| compound | space group | functional | cell volume per atom [Å³ per atom] | measured |
|---|---|---|---|---|
| V2MnO6 | I4/mmm | r²SCAN+U | 28.5 | V2MnO6 (C2/m): volume 11.39 Å³/atom (diffraction) |
| Rb2P2S6 | Immm | r²SCAN+rVV10 | 26.6 | - |